Relaxed structures from a DFT study of interstitial Cu in LiTaO3 (R3c)

They can include metastable forms and reference structures, such as a clean host or a free molecule. Learned potentials proposed many of the starting structures, and made any amorphous part.

A periodic cell (CuLi16O48Ta16, charge +4, atomic moments summing to 0.9 μB), relaxed in r2SCAN with forces of up to 0.29 eV/Å left:
81
Lattice="5.1374 -8.8982 0 -5.1374 -8.8982 0 -5.1374 -2.9661 -9.201" pbc="T T T"
Ta -5.183 -14.771 -8.532
Ta -7.663 -10.37 -8.543
Ta -5.088 -5.889 -8.546
Ta -2.554 -10.386 -8.386
O -4.168 -16.141 -7.585
O -1.646 -14.996 -7.634
O -7.002 -8.834 -7.564
O -4.098 -7.211 -7.57
O -4.468 -4.349 -7.585
O -4.159 -19.462 -7.523
O -6.786 -14.991 -7.499
O -4.489 -13.282 -7.53
O -6.681 -11.691 -7.548
O -4.215 -10.553 -7.484
O -1.903 -8.836 -7.473
O -1.557 -11.705 -7.444
Li -2.55 -13.351 -7.016
Li -7.723 -13.31 -6.981
Li -5.093 -8.825 -7.008
Li 0.011 -8.886 -6.867
Ta -2.602 -16.265 -6.436
Ta -5.162 -11.873 -6.265
Ta 0.106 -11.819 -6.238
Ta -2.563 -7.421 -6.223
O -3.135 -14.764 -5.271
O -6.136 -13.217 -5.259
O -3.467 -12.032 -5.269
O -3.614 -8.704 -5.262
O -3.528 -17.512 -5.24
O -0.83 -13.293 -5.184
O -5.829 -10.343 -5.227
O -0.561 -10.315 -5.244
O -0.953 -7.576 -5.205
O -6.09 -7.52 -5.216
O -3.392 -5.892 -5.17
O -3.43 -3.176 -5.244
Li -5.085 -14.848 -4.661
Li -2.501 -10.29 -4.639
Li 2.488 -10.337 -4.64
Cu 0.017 -14.808 -4.325
Ta -2.618 -13.211 -3.995
Ta -5.185 -8.995 -3.993
Li -2.59 -16.266 -3.894
Ta 0.017 -8.873 -3.915
Ta -2.448 -4.397 -3.902
O -1.458 -14.704 -3.093
O -4.519 -7.23 -3.083
O 0.93 -13.558 -2.959
O -1.901 -11.76 -2.984
O 1.046 -10.179 -2.958
O -1.618 -9.064 -2.953
O 0.793 -7.349 -2.958
O -1.673 -17.876 -2.939
O -4.111 -13.555 -2.924
O -4.139 -10.14 -2.933
O -1.497 -5.747 -2.95
O -1.901 -2.903 -2.918
Li 0.015 -11.799 -2.39
Li -2.518 -7.37 -2.407
Li 0.034 -2.945 -2.205
Li 2.582 -7.476 -1.814
Ta 2.567 -10.352 -1.588
Ta -2.546 -10.332 -1.626
Ta 0.062 -5.938 -1.595
Ta 0.015 -14.799 -1.47
O -3.55 -11.654 -0.673
O 1.541 -11.671 -0.662
O -3.196 -8.78 -0.68
O -0.969 -7.241 -0.651
O -0.56 -4.383 -0.68
O -0.904 -1.673 -0.68
O -0.972 -16.143 -0.595
O -0.704 -13.274 -0.648
O -0.916 -10.544 -0.632
O 1.97 -8.838 -0.564
O 1.694 -6.168 -0.601
O -3.463 -6.072 -0.629
Li -2.487 -4.363 -0.19
Li 0.033 -8.866 -0.096
Li -5.101 -8.922 -0.033
Li 2.509 -4.429 -0.008

A periodic cell (CuLi16O48Ta16, charge +3, atomic moments summing to 1.8 μB), relaxed in r2SCAN with forces of up to 0.11 eV/Å left:
81
Lattice="5.1374 -8.8982 0 -5.1374 -8.8982 0 -5.1374 -2.9661 -9.201" pbc="T T T"
Li -7.68 -16.272 -9.178
Li -2.607 -16.295 -9.179
Li -5.125 -11.886 -9.183
Ta -7.65 -10.347 -8.533
Ta -2.621 -10.329 -8.532
Ta -5.15 -5.987 -8.535
Ta -5.138 -14.818 -8.36
O -4.233 -19.393 -7.559
O -1.621 -11.743 -7.563
O -4.413 -4.417 -7.56
O -1.603 -15.016 -7.492
O -4.5 -13.278 -7.451
O -6.729 -11.66 -7.495
O -4.231 -10.578 -7.521
O -1.935 -8.874 -7.502
O -7.049 -8.823 -7.525
O -4.124 -7.257 -7.522
O -4.118 -16.136 -7.449
O -6.787 -15.039 -7.449
Li -5.152 -17.711 -6.923
Li -7.638 -13.356 -6.922
Li -2.616 -13.378 -6.921
Li -5.134 -8.886 -6.853
Ta 0.004 -11.857 -6.561
Ta -2.519 -16.346 -6.176
Ta -5.133 -11.793 -6.175
Ta -2.627 -7.429 -6.176
O -3.545 -17.616 -5.176
O -3.156 -14.741 -5.228
O -6.195 -13.147 -5.227
O -0.926 -13.089 -5.174
O -3.519 -12.042 -5.168
O -0.612 -10.434 -5.168
O -5.793 -10.297 -5.203
O -3.584 -8.752 -5.204
O -0.923 -7.672 -5.224
O -6.033 -7.607 -5.197
O -3.216 -5.899 -5.18
O -3.603 -3.133 -5.17
Li -5.136 -14.819 -4.751
Li -2.548 -19.252 -4.58
Li -2.592 -10.359 -4.585
Li -5.133 -5.94 -4.596
Ta -2.629 -13.383 -3.899
Cu -0.002 -11.85 -3.932
Ta -5.138 -8.885 -3.857
Ta -0.011 -8.814 -3.896
Ta -2.505 -4.465 -3.897
O -1.754 -11.819 -2.951
O -1.652 -18.021 -2.9
O -1.576 -14.633 -2.902
O -4.228 -13.52 -2.899
O 0.851 -13.387 -2.949
O 0.908 -10.348 -2.947
O -4.102 -10.198 -2.901
O -1.618 -9.094 -2.901
O 0.674 -7.354 -2.906
O -4.51 -7.333 -2.904
O -1.579 -5.781 -2.901
O -1.937 -2.925 -2.91
Li -2.537 -16.325 -2.298
Li -5.129 -11.811 -2.307
Li -2.603 -7.414 -2.298
Li 0.009 -11.849 -1.713
Ta -0.024 -14.799 -1.572
Ta -2.538 -10.366 -1.571
Ta 2.56 -10.401 -1.57
Ta -0.001 -5.923 -1.593
O -3.566 -11.706 -0.653
O 1.912 -8.837 -0.657
O -1.018 -16.124 -0.63
O -0.616 -13.286 -0.551
O 1.553 -11.675 -0.551
O -3.186 -8.841 -0.624
O -0.983 -7.251 -0.613
O -3.484 -6.117 -0.65
O 1.638 -6.105 -0.608
O -0.661 -4.407 -0.613
O -0.934 -1.698 -0.62
O -0.932 -10.599 -0.547
Li -5.138 -8.885 -0.467

A periodic cell (CuLi16O48Ta16, charge +5), relaxed in r2SCAN with forces of up to 0.14 eV/Å left:
81
Lattice="5.1374 -8.8982 0 -5.1374 -8.8982 0 -5.1374 -2.9661 -9.201" pbc="T T T"
Li -7.668 -16.261 -9.179
Li -2.624 -16.292 -9.18
Li -5.121 -11.901 -9.182
Ta -7.634 -10.324 -8.539
Ta -2.643 -10.328 -8.536
Ta -5.138 -6.009 -8.54
Ta -5.137 -14.817 -8.363
O -4.252 -19.358 -7.558
O -1.642 -11.775 -7.559
O -4.377 -4.419 -7.555
O -1.57 -15 -7.467
O -6.756 -11.64 -7.476
O -4.246 -10.577 -7.524
O -1.94 -8.906 -7.484
O -7.04 -8.809 -7.526
O -4.115 -7.27 -7.523
O -4.093 -16.111 -7.441
O -6.775 -15.071 -7.438
O -4.53 -13.269 -7.443
Li -5.152 -17.659 -6.967
Li -7.596 -13.381 -6.967
Li -2.659 -13.403 -6.963
Li -5.133 -8.885 -6.84
Ta 0.005 -11.852 -6.663
Ta -2.504 -16.36 -6.179
Ta -5.129 -11.772 -6.181
Ta -2.647 -7.434 -6.178
O -3.551 -17.613 -5.167
O -3.124 -14.721 -5.234
O -6.235 -13.127 -5.237
O -3.525 -12.052 -5.156
O -5.79 -10.291 -5.194
O -3.588 -8.753 -5.193
O -0.919 -7.712 -5.231
O -6.03 -7.61 -5.188
O -3.21 -5.897 -5.17
O -0.862 -13.061 -5.116
O -0.622 -10.509 -5.113
O -3.662 -3.09 -5.114
Li -5.138 -14.818 -4.832
Li -2.529 -19.226 -4.556
Li -2.627 -10.358 -4.559
Li -5.118 -5.97 -4.573
Cu -0.003 -11.852 -3.973
Ta -2.667 -13.407 -3.891
Ta -5.139 -8.884 -3.853
Ta -0.007 -8.767 -3.888
Ta -2.466 -4.488 -3.891
O 0.813 -13.307 -2.993
O -1.667 -11.829 -2.991
O 0.855 -10.422 -2.991
O -1.659 -18.044 -2.899
O -1.589 -14.628 -2.889
O -4.242 -13.514 -2.885
O -4.079 -10.19 -2.897
O -1.606 -9.087 -2.889
O -4.525 -7.311 -2.906
O 0.687 -7.345 -2.894
O -1.575 -5.797 -2.892
O -1.937 -2.937 -2.901
Li -2.528 -16.346 -2.302
Li -5.113 -11.792 -2.313
Li -2.624 -7.408 -2.306
Li 0.006 -11.851 -1.707
Ta -0.059 -14.816 -1.552
Ta 2.592 -10.428 -1.55
Ta -2.532 -10.321 -1.551
Ta 0 -5.92 -1.574
O -3.555 -11.698 -0.663
O 1.91 -8.851 -0.669
O -3.491 -6.111 -0.662
O -1.025 -16.14 -0.622
Li -5.139 -8.888 -0.553
O -3.197 -8.829 -0.609
O -0.982 -7.255 -0.605
O 1.64 -6.104 -0.6
O -0.667 -4.41 -0.599
O -0.918 -1.699 -0.611
O -0.613 -13.287 -0.546
O 1.553 -11.675 -0.547
O -0.933 -10.6 -0.54

A periodic cell (CuLi16O48Ta16, charge +4, atomic moments summing to 0.9 μB), relaxed in r2SCAN with forces of up to 0.34 eV/Å left:
81
Lattice="5.1374 -8.8982 0 -5.1374 -8.8982 0 -5.1374 -2.9661 -9.201" pbc="T T T"
Ta -5.176 -14.749 -8.551
Ta -7.668 -10.366 -8.53
Ta -5.086 -5.896 -8.546
Ta -2.548 -10.391 -8.386
O -4.162 -16.132 -7.584
O -1.642 -14.984 -7.622
O -4.089 -7.214 -7.573
O -4.473 -4.353 -7.583
O -4.166 -19.462 -7.52
O -6.769 -15.003 -7.528
O -4.485 -13.268 -7.539
O -6.683 -11.679 -7.539
O -4.213 -10.547 -7.488
O -7.002 -8.821 -7.548
O -1.887 -8.842 -7.496
O -1.561 -11.711 -7.437
Li -7.72 -13.328 -6.964
Li -2.553 -13.342 -6.973
Li -5.08 -8.825 -7.015
Li 0.011 -8.885 -6.868
Ta -2.623 -16.245 -6.444
Ta -5.136 -11.851 -6.267
Ta 0.101 -11.833 -6.232
Ta -2.546 -7.414 -6.225
O -3.144 -14.761 -5.26
O -6.104 -13.205 -5.252
O -3.463 -12.041 -5.262
O -3.606 -8.699 -5.262
O -3.427 -3.178 -5.256
O -3.495 -17.506 -5.231
O -0.846 -13.303 -5.17
O -5.823 -10.311 -5.243
O -0.554 -10.322 -5.237
O -0.921 -7.595 -5.229
O -6.045 -7.414 -5.176
O -3.279 -5.881 -5.225
Li -5.082 -14.854 -4.649
Li -2.495 -10.309 -4.644
Li 2.497 -10.344 -4.64
Cu 0.006 -14.82 -4.33
Ta -5.164 -8.993 -3.986
Ta -2.421 -4.423 -3.953
Li -2.593 -16.261 -3.883
Ta -2.634 -13.235 -3.949
Ta 0.015 -8.87 -3.912
O 0.851 -13.631 -3.088
O -4.532 -7.238 -3.077
O -1.665 -17.881 -2.951
O -1.573 -14.712 -2.977
O -1.91 -11.761 -2.979
O 1.045 -10.179 -2.963
O -1.621 -9.061 -2.953
O 0.78 -7.342 -2.959
O -4.166 -13.533 -2.928
O -4.139 -10.146 -2.93
O -1.516 -5.756 -2.942
O -1.939 -2.926 -2.926
Li 0.014 -11.808 -2.416
Li -2.524 -7.366 -2.377
Li 0.008 -2.947 -2.21
Li 2.586 -7.447 -1.82
Ta -2.544 -10.331 -1.617
Ta 2.568 -10.349 -1.595
Ta 0.056 -5.938 -1.587
Ta -0.015 -14.816 -1.472
O -0.68 -13.267 -0.662
O -3.547 -11.654 -0.67
O 1.546 -11.68 -0.677
O -3.195 -8.784 -0.669
O -0.57 -4.386 -0.669
O -0.9 -1.678 -0.691
O -0.97 -16.165 -0.581
O -0.908 -10.533 -0.639
O 1.97 -8.837 -0.574
O -0.976 -7.236 -0.643
O 1.691 -6.166 -0.601
O -3.474 -6.079 -0.649
Li -2.495 -4.372 -0.197
Li 0.035 -8.853 -0.085
Li -5.099 -8.934 -0.018
Li 2.524 -4.429 -0.003

A periodic cell (CuLi38O114Ta38, charge +1), relaxed in r2SCAN:
191
Lattice="7.706 10.3812 4.6005 12.8434 -1.483 -4.6005 -5.1374 11.8642 -4.6005" pbc="T T T"
O 8.357 8.977 -7.532
O 6.147 10.557 -7.525
O 8.593 11.759 -7.527
Li 5.138 8.912 -6.872
Li 10.274 8.899 -6.862
Li 7.719 13.373 -6.406
Ta 10.273 5.939 -6.181
Ta 2.574 10.382 -6.176
Ta 7.71 10.4 -6.183
Ta 10.273 14.832 -6.193
O 12.247 2.958 -5.203
O 9.272 4.608 -5.228
O 6.794 5.73 -5.22
O 11.917 5.699 -5.218
O 4.504 7.476 -5.224
O 9.635 7.469 -5.223
O 1.571 9.067 -5.217
O 6.713 9.082 -5.223
O 11.845 9.061 -5.222
O -0.915 10.186 -5.22
O 4.225 10.181 -5.226
O 9.362 10.188 -5.234
O 1.928 11.918 -5.226
O 7.083 11.922 -5.186
O 12.207 11.916 -5.217
O 4.14 13.507 -5.233
O 9.262 13.531 -5.171
O 6.775 14.614 -5.18
O 11.905 14.624 -5.209
O 9.629 16.367 -5.22
O 11.847 17.972 -5.214
Li 12.847 -1.472 -4.596
Li 10.278 2.978 -4.588
Li 2.577 7.43 -4.573
Li 7.712 7.423 -4.567
Li 12.84 7.408 -4.569
Li 0.006 11.871 -4.565
Li 5.146 11.871 -4.563
Li 10.275 11.88 -4.58
Li 7.711 16.313 -4.576
Li 12.842 16.318 -4.567
Ta 10.267 0.003 -3.886
Li 12.843 1.48 -3.861
Ta 7.72 4.442 -3.887
Ta 12.847 4.443 -3.872
Ta 0.003 8.913 -3.875
Ta 5.15 8.909 -3.884
Ta 10.277 8.904 -3.88
Ta -2.544 13.358 -3.872
Ta 2.568 13.35 -3.881
Ta 12.839 13.356 -3.876
Ta 10.273 17.797 -3.88
Ta 15.422 17.815 -3.882
Ta 7.714 13.353 -3.795
O 8.638 -0.187 -2.917
O 5.79 1.532 -2.921
O 11.022 1.527 -2.929
O 13.748 3.041 -2.868
O 3.568 3.133 -2.932
O 8.73 3.114 -2.933
O 6.067 4.237 -2.934
O 11.193 4.247 -2.928
O 3.223 5.993 -2.935
O 8.355 5.977 -2.918
O 13.497 5.964 -2.916
O 1.01 7.589 -2.923
O 6.147 7.583 -2.926
O 11.284 7.579 -2.927
O -1.642 8.695 -2.914
O 3.494 8.708 -2.924
O 8.631 8.695 -2.925
O 13.763 8.69 -2.921
O 0.647 10.443 -2.921
O 5.779 10.442 -2.924
O 10.925 10.434 -2.922
O 16.054 10.436 -2.92
O -1.581 12.023 -2.916
O 3.573 12.028 -2.925
O 8.701 12.013 -2.88
O 13.849 12.033 -2.918
O 0.919 13.144 -2.927
O 11.197 13.139 -2.917
O 6.051 13.159 -2.888
O 16.327 13.152 -2.927
O -1.909 14.851 -2.863
O 3.206 14.886 -2.926
O 8.367 14.886 -2.883
O 13.49 14.891 -2.925
O 0.99 16.484 -2.918
O 6.147 16.483 -2.919
O 11.285 16.486 -2.919
O 16.418 16.486 -2.921
O 3.488 17.594 -2.929
O 8.625 17.601 -2.919
O 13.774 17.606 -2.919
O 10.918 19.34 -2.929
Li 7.716 1.486 -2.262
Li 5.159 5.931 -2.263
Li 10.281 5.936 -2.268
Li -0.008 5.968 -2.269
Li 2.565 10.394 -2.266
Li 7.7 10.372 -2.266
Li 12.851 10.383 -2.27
Li 0.005 14.832 -2.253
Li 5.129 14.847 -2.275
Li 10.291 14.837 -2.275
Li 15.409 14.839 -2.267
Li 7.707 19.29 -2.263
Li 15.411 5.949 -2.246
Ta 5.16 2.952 -1.608
Ta 10.282 2.97 -1.577
Ta 2.584 7.449 -1.598
Ta 7.714 7.399 -1.585
Ta 12.844 7.415 -1.579
Ta 17.988 7.417 -1.58
Ta 0.005 11.869 -1.571
Ta 5.121 11.864 -1.571
Ta 10.296 11.854 -1.571
Ta 15.41 11.866 -1.581
Ta 2.544 16.327 -1.594
Ta 7.705 16.342 -1.572
Ta 12.863 16.334 -1.589
Ta 5.142 20.772 -1.573
O 4.553 4.528 -0.652
O 1.926 0.048 -0.609
O 4.121 1.66 -0.62
O 1.564 2.719 -0.623
O 6.789 2.761 -0.626
O 9.641 4.493 -0.624
O 1.547 6.124 -0.634
O 6.705 6.109 -0.609
O 11.841 6.094 -0.624
O 4.216 7.221 -0.612
O 9.36 7.21 -0.625
O 14.492 7.213 -0.625
O 7.063 8.949 -0.63
O 12.203 8.949 -0.619
O 1.924 8.957 -0.622
O 17.357 8.965 -0.624
O 4.13 10.539 -0.617
O 9.285 10.534 -0.619
O 14.416 10.542 -0.619
O 19.568 10.606 -0.614
O 1.65 11.665 -0.618
O 6.781 11.653 -0.631
O 11.939 11.661 -0.616
O 17.063 11.672 -0.617
O 4.475 13.404 -0.63
O 9.647 13.403 -0.633
O 14.771 13.4 -0.624
O 1.563 15.004 -0.622
O 6.695 15.008 -0.629
O 11.849 15 -0.629
O 4.211 16.124 -0.63
O 9.362 16.126 -0.626
O 1.928 17.859 -0.623
O 7.058 17.864 -0.615
O 4.139 19.445 -0.619
O 1.656 20.567 -0.623
Cu 2.585 4.417 -0.55
Li 7.703 13.348 -0.141
Li 7.706 4.456 0.031
Li 5.138 8.905 0.036
Li 10.282 8.894 0.039
Li 15.419 8.897 0.033
Li 2.557 13.354 0.035
Li 12.854 13.351 0.022
Li 5.138 17.814 0.035
Ta 10.279 5.94 0.724
Ta 5.114 5.953 0.735
Ta 7.7 10.348 0.692
Ta 2.566 10.385 0.727
Ta 12.848 10.371 0.719
Ta 10.304 14.849 0.683
Ta 5.098 14.872 0.681
O 8.376 11.912 1.628
O 6.1 13.487 1.63
O 8.613 14.663 1.631
O 3.491 5.756 1.728
O 5.791 7.476 1.678
O 10.92 7.469 1.679
O 3.577 9.068 1.686
O 8.712 9.062 1.68
O 13.855 9.062 1.679
O 6.067 10.187 1.68
O 11.202 10.18 1.683
O 5.781 16.36 1.678
Li 7.714 7.419 2.336
Li 5.115 11.854 2.333
Li 10.283 11.854 2.336
Ta 7.668 13.349 2.814

A periodic cell (CuLi38O114Ta38, charge +3, atomic moments summing to 1.9 μB), relaxed in r2SCAN:
191
Lattice="7.706 10.3812 4.6005 12.8434 -1.483 -4.6005 -5.1374 11.8642 -4.6005" pbc="T T T"
O 8.365 8.979 -7.546
O 6.156 10.55 -7.538
O 8.594 11.772 -7.537
Li 5.139 8.911 -6.872
Li 10.278 8.892 -6.848
Li 7.704 13.295 -6.425
Ta 10.232 5.94 -6.221
Ta 2.57 10.39 -6.172
Ta 7.712 10.386 -6.185
Ta 10.278 14.83 -6.103
O 11.957 5.717 -5.265
O 12.229 2.977 -5.225
O 9.282 4.615 -5.221
O 6.791 5.711 -5.225
O 4.508 7.472 -5.228
O 9.642 7.459 -5.228
O 1.574 9.072 -5.211
O 6.715 9.075 -5.225
O 11.838 9.073 -5.23
O -0.926 10.194 -5.215
O 4.224 10.176 -5.227
O 9.359 10.175 -5.238
O 1.932 11.929 -5.233
O 7.084 11.912 -5.192
O 12.195 11.937 -5.244
O 4.14 13.507 -5.228
O 9.277 13.504 -5.205
O 6.802 14.604 -5.211
O 11.926 14.646 -5.233
O 9.611 16.363 -5.243
O 11.836 17.949 -5.241
Li 10.268 2.966 -4.624
Li 2.581 7.419 -4.593
Li 7.707 7.408 -4.585
Li 12.845 7.453 -4.584
Li 10.286 11.85 -4.559
Li 0.027 11.869 -4.574
Li 5.142 11.858 -4.578
Li 7.688 16.321 -4.565
Li 12.86 16.329 -4.574
Ta 10.275 0.004 -3.882
Li 12.819 1.502 -3.879
Ta 7.712 4.437 -3.883
Ta 12.779 4.525 -3.948
Ta 0.002 8.91 -3.874
Ta 5.15 8.911 -3.891
Ta 10.294 8.901 -3.889
Ta -2.586 13.261 -3.936
Ta 2.566 13.348 -3.876
Ta 12.86 13.335 -3.868
Ta 10.282 17.821 -3.873
Ta 15.413 17.828 -3.898
Ta 7.69 13.348 -3.793
O 13.859 3.051 -3.024
O -1.942 14.937 -3.018
O 8.654 -0.18 -2.91
O 5.773 1.53 -2.912
O 11.039 1.527 -2.931
O 3.57 3.128 -2.943
O 8.744 3.116 -2.934
O 6.062 4.244 -2.906
O 11.225 4.243 -2.922
O 3.223 5.99 -2.943
O 8.353 5.97 -2.92
O 13.5 5.966 -2.936
O 1.002 7.581 -2.906
O 6.148 7.581 -2.935
O 11.286 7.57 -2.939
O -1.644 8.693 -2.923
O 3.496 8.691 -2.918
O 8.63 8.685 -2.925
O 13.758 8.685 -2.93
O 0.633 10.449 -2.922
O 5.775 10.441 -2.923
O 10.92 10.429 -2.929
O 16.053 10.422 -2.916
O -1.596 12.049 -2.906
O 3.565 12.031 -2.919
O 8.705 12.016 -2.9
O 13.853 12.019 -2.92
O 0.908 13.141 -2.936
O 11.201 13.135 -2.932
O 16.329 13.144 -2.926
O 6.044 13.162 -2.89
O 3.203 14.89 -2.935
O 8.369 14.883 -2.904
O 13.489 14.881 -2.931
O 0.983 16.478 -2.932
O 6.15 16.482 -2.929
O 11.285 16.486 -2.932
O 16.418 16.482 -2.927
O 3.482 17.59 -2.942
O 8.633 17.598 -2.93
O 13.781 17.604 -2.92
O 10.928 19.346 -2.934
Li -0.013 5.949 -2.356
Li 7.711 1.487 -2.267
Li 10.278 5.936 -2.254
Li 15.407 5.94 -2.292
Li 5.138 5.954 -2.345
Li 2.564 10.389 -2.275
Li 7.703 10.383 -2.28
Li 12.847 10.376 -2.272
Li 0.003 14.828 -2.307
Li 5.126 14.848 -2.286
Li 10.293 14.836 -2.278
Li 15.396 14.828 -2.27
Li 7.721 19.281 -2.272
Ta 5.145 2.939 -1.613
Ta 10.283 2.949 -1.579
Ta 2.59 7.44 -1.611
Ta 7.731 7.425 -1.621
Ta 12.847 7.412 -1.581
Ta 17.969 7.422 -1.582
Ta 0.02 11.879 -1.57
Ta 5.117 11.854 -1.566
Ta 10.291 11.861 -1.575
Ta 15.426 11.86 -1.575
Ta 2.54 16.324 -1.599
Ta 7.714 16.335 -1.575
Ta 12.859 16.331 -1.597
Ta 5.159 20.743 -1.61
O 6.681 6.061 -0.653
O 1.896 0.079 -0.647
O 4.109 1.649 -0.634
O 6.765 2.773 -0.62
O 1.624 2.873 -0.595
O 4.374 4.473 -0.613
O 9.658 4.484 -0.629
O 1.647 6.006 -0.611
O 11.835 6.098 -0.63
O 4.225 7.212 -0.637
O 9.344 7.198 -0.628
O 14.497 7.206 -0.635
O 1.922 8.927 -0.617
O 7.061 8.931 -0.622
O 12.204 8.943 -0.621
O 17.366 8.964 -0.622
O 4.118 10.532 -0.623
O 9.274 10.539 -0.626
O 14.42 10.542 -0.615
O 19.611 10.622 -0.605
O 1.649 11.66 -0.614
O 6.775 11.65 -0.622
O 11.936 11.652 -0.623
O 17.08 11.66 -0.629
O 4.478 13.398 -0.626
O 9.644 13.401 -0.638
O 14.777 13.388 -0.612
O 1.562 14.999 -0.628
O 6.695 15.011 -0.632
O 11.848 14.997 -0.639
O 4.21 16.124 -0.638
O 9.364 16.123 -0.634
O 1.933 17.858 -0.629
O 7.07 17.867 -0.624
O 4.14 19.458 -0.625
O 1.646 20.553 -0.633
Li 7.712 13.359 -0.12
Li 7.735 4.431 0.014
Li 5.124 8.914 0.021
Li 10.274 8.896 0.013
Li 15.414 8.897 0.03
Li 20.508 8.896 -0.013
Li 2.567 13.348 0.034
Li 12.847 13.345 0.004
Li 5.148 17.82 0.006
Cu 2.558 4.44 0.238
Ta 10.274 5.923 0.716
Ta 5.207 5.962 0.661
Ta 2.566 10.377 0.73
Ta 7.702 10.35 0.693
Ta 12.85 10.365 0.708
Ta 10.315 14.846 0.683
Ta 5.09 14.876 0.666
O 3.432 5.681 1.583
O 6.115 13.496 1.632
O 8.616 14.659 1.617
O 5.768 7.444 1.681
O 10.919 7.468 1.68
O 3.578 9.054 1.678
O 8.712 9.061 1.675
O 13.864 9.061 1.676
O 6.065 10.166 1.678
O 11.204 10.174 1.675
O 8.382 11.911 1.653
O 5.777 16.358 1.669
Li 10.308 11.86 2.249
Li 7.718 7.417 2.341
Li 5.115 11.85 2.316
Ta 7.668 13.371 2.801
